Calculated properties

Experiment gives Cr2Ca3Si3O12 (Ia-3d) a = 11.996 Å (uvarovite, synthetic end member). Within optB88-vdW, uvarovite garnet Cr₂Ca₃Si₃O₁₂ is found to have a lattice constant a of 12.049 Å. NaSmP2S6 (P21/c) was studied in RPBE, where its lattice constant a equals 12.416 Å, its unit cell dimension b equals 7.510 Å, its lattice parameter c equals 11.353 Å and its β equals 110.61 deg. Experimentally, GdVO4 (I41/amd) has a = 7.223, c = 6.374 Å (293 K, diffraction). GdVO4 (I41/amd) was studied in BEEF-vdW, where its lattice constant a equals 7.312 Å and its lattice parameter c equals 6.413 Å. ordered scheelite-type bismuth iron molybdate was studied in r2SCAN+D3 (remark: D3 may have made this false), where its lattice constant a equals 16.868 Å, its unit cell dimension b equals 11.584 Å, its lattice parameter c equals 5.260 Å and its β equals 107.50 deg. Experiment gives SmAlO3 (Pnma) a = 5.29, b = 7.474, c = 5.291 Å (diffraction, on the paper's own axes). orthorhombic samarium aluminate was studied in SCAN, where its lattice constant a equals 5.279 Å, its unit cell dimension b equals 7.460 Å and its lattice parameter c equals 5.269 Å. In experiments on WO3 (P21/c), a = 7.297, b = 7.528, c = 7.68 Å (monoclinic, powder, P21/n setting, XRD Rietveld refinement, on the paper's own axes). Within vdW-DF3-opt2, monoclinic tungsten trioxide (P2₁/c) is found to have a lattice constant a of 7.457 Å, a unit cell dimension b of 7.407 Å, a lattice parameter c of 10.524 Å and a β of 133.68 deg. In experiments on CaIrO3 (Cmcm), a = 3.135, b = 9.876, c = 7.295 Å (2 K, diffraction, on the paper's own axes). Within rVV10, post-perovskite calcium iridate is found to have a lattice constant a of 3.220 Å, a unit cell dimension b of 9.884 Å and a lattice parameter c of 7.370 Å. Measurements on ErSi (Cmcm) find a = 4.19, b = 10.35, c = 3.78 Å (diffraction, on the paper's own axes). Within vdW-DF3-opt2, ErSi (erbium monosilicide) (Cmcm) is found to have a lattice constant a of 4.201 Å, a unit cell dimension b of 10.368 Å and a lattice parameter c of 3.783 Å. In the lab, SrSn2Se4 (Fdd2) shows a = 21.892, b = 21.893, c = 13.547 Å (293 K, diffraction, on the paper's own axes). SrSn2Se4 (Fdd2) was studied in AM05 (remark: it relaxed far from the starting structure), where its lattice constant a equals 21.126 Å, its unit cell dimension b equals 21.315 Å and its lattice parameter c equals 14.970 Å. When KNbO3 (Pm-3m) is measured, a = 4.02 Å (perovskite, cubic perovskite cell). cubic potassium niobate was studied in optB86b-vdW, where its lattice constant a equals 4.004 Å. When NiI2 (R-3m) is measured, a = 3.892 Å (CdCl2 type). Within revPBE, CdCl2-type nickel iodide (remark: it relaxed far from the starting structure) is found to have a lattice constant a of 4.017 Å and a lattice parameter c of 28.207 Å. Experiment gives CoPdO2 (R-3m) a = 2.831, c = 17.746 Å (delafossite 3R, hexagonal setting, powder X-ray diffraction). delafossite palladium cobaltate (R3̄m) was studied in r2SCAN meta-GGA, where its lattice constant a equals 2.827 Å and its lattice parameter c equals 17.752 Å. In the lab, TaN (Fm-3m) shows a = 4.336 Å (δ, fcc). delta-tantalum nitride (Fm3̄m) was studied in DFT (PBE), where its lattice constant a equals 4.417 Å. In experiments on ScF3 (Pm-3m), a = 4.016 Å (single crystal, 300 K, synchrotron X-ray diffraction). Within LAK, ReO3-type scandium fluoride is found to have a lattice constant a of 4.041 Å. In the lab, RhAs3 (Im-3) shows a = 8.443 Å (skutterudite, 298 K). skutterudite rhodium triarsenide was studied in BEEF-vdW, where its lattice constant a equals 8.623 Å. Experimentally, Re2P (Pnma) has a = 5.54, b = 2.939, c = 10.04 Å (diffraction, on the paper's own axes). Re₂P (Pnma) was studied in r2SCAN+D4, where its lattice constant a equals 5.519 Å, its unit cell dimension b equals 2.938 Å and its lattice parameter c equals 10.026 Å. Experiment gives Cu3PS4 (Pmn21) a = 7.282, b = 6.339, c = 6.075 Å (diffraction, on the paper's own axes). Within optB86b-vdW, enargite-type copper thiophosphate is found to have a lattice constant a of 7.238 Å, a unit cell dimension b of 6.306 Å and a lattice parameter c of 6.061 Å. Experimentally, MnCO3 (R-3c) has a = 4.777, c = 15.664 Å (calcite type (rhodochrosite), 299 K, X-ray diffraction). Within r2SCAN meta-GGA, rhodochrosite (manganese carbonate) is found to have a lattice constant a of 4.770 Å and a lattice parameter c of 15.587 Å. When BaLiB9O15 (R-3c) is measured, a = 10.964, c = 17.033 Å (293 K, diffraction). BaLiB₉O₁₅ (R3̄c) was studied in DFT (PBEsol), where its lattice constant a equals 10.989 Å and its lattice parameter c equals 17.182 Å. ZnSO4·7H2O (P212121) was studied in LAK, where its lattice constant a equals 6.726 Å, its unit cell dimension b equals 11.793 Å and its lattice parameter c equals 11.944 Å. Measurements on NbFeSb (F-43m) find a = 5.953 Å (polycrystal, X-ray diffraction). Within BEEF-vdW, NbFeSb (niobium iron antimonide) (F4̄3m) is found to have a lattice constant a of 5.975 Å. Measurements on Tl2TeI6 (P21/c) find a = 7.765, b = 8.174, c = 13.756 Å (X-ray powder diffraction, on the paper's own axes). Tl2TeI6 (P21/c) was studied in r2SCAN+D4, where its lattice constant a equals 7.826 Å, its unit cell dimension b equals 8.375 Å, its lattice parameter c equals 13.762 Å and its β equals 123.93 deg. When TaCl4 (C2/m) is measured, a = 11.898, b = 6.775, c = 8.145 Å (diffraction cell quoted from ICSD 402406, on the paper's own axes). Within HSEsol, TaCl₄ (tantalum tetrachloride) (C2/m) is found to have a lattice constant a of 12.455 Å, a unit cell dimension b of 6.710 Å, a lattice parameter c of 8.555 Å and a β of 131.10 deg. In the lab, CuHf2 (I4/mmm) shows a = 3.17, c = 11.133 Å (X-ray powder diffraction). Within r2SCAN-L, MoSi2-type CuHf₂ is found to have a lattice constant a of 3.169 Å and a lattice parameter c of 11.165 Å.